{"formula": "orthorhombic strontium trisulfide", "sg": "#41", "xc": "r2SCAN+rVV10", "volume [Å³ per atom]": 25}
{"formula": "LaTeCl", "sg": "P4/nmm", "case": "at 300 K", "xc": "r2SCAN+rVV10", "lattice thermal conductivity [W/(m K)]": 4.2, "isotopically pure lattice thermal conductivity [W/(m K)]": 4.3, "lattice thermal conductivity in 100 nm grains [W/(m K)]": 3.3, "lattice thermal diffusivity [mm²/s]": 3.0, "isochoric heat capacity [MJ/(m³ K)]": 1.41, "heat capacity weighted anharmonic linewidth percent of frequency": 1.6}
{"formula": "rhombohedral NaSr3SbO6", "sg": "#167", "xc": "r²SCAN", "rms displacement along one axis at 0 K (Na) [Å]": 0.060, "rms displacement along one axis at 0 K (Sr) [Å]": 0.039, "rms displacement along one axis at 0 K (Sb) [Å]": 0.029, "rms displacement along one axis at 0 K (O) [Å]": 0.058}
{"formula": "monoclinic ScSi4B18C", "sg": "#12", "case": "at 600 K", "xc": "r²SCAN", "lattice thermal conductivity [W/(m K)]": 6.9, "isotopically pure lattice thermal conductivity [W/(m K)]": 7.2, "lattice thermal conductivity in 100 nm grains [W/(m K)]": 4.9, "lattice thermal diffusivity [mm²/s]": 2.0, "isochoric heat capacity [MJ/(m³ K)]": 3.53, "heat capacity weighted anharmonic linewidth percent of frequency": 1.1}
{"formula": "monoclinic AuGeAs", "sg": "#5", "case": "positive charge carriers (holes)", "xc": "HSE06 + spin-orbit coupling", "highest power factor over relaxation time (with a coefficient of at least 100 microvolt per K, 300 K) [×10¹⁰ W/(m K² s)]": 11, "highest power factor over relaxation time (with a coefficient of at least 100 microvolt per K, 600 K) [×10¹⁰ W/(m K² s)]": 54}
{"formula": "orthorhombic lithium trisilicate", "sg": "#57", "xc": "r²SCAN", "volume [Å³ per atom]": 12, "measured": "volume 11.95 Å³/atom (298 K, diffraction)"}
{"formula": "CaSc2ZrO6", "sg": "R3", "xc": "r²SCAN", "switching barrier upper bound [meV/atom]": 156, "polar well depth upper bound [meV/atom]": 71.2, "ideal switching field upper bound [MV/cm]": 37.2, "non-polar reference's energy above the crystal [meV/atom]": 156}
{"formula": "LiCuO", "sg": "I4/mmm", "xc": "r²SCAN", "mean phonon frequency (Li) [cm-1]": 407, "mean phonon frequency (Cu) [cm-1]": 168, "mean phonon frequency (O) [cm-1]": 457}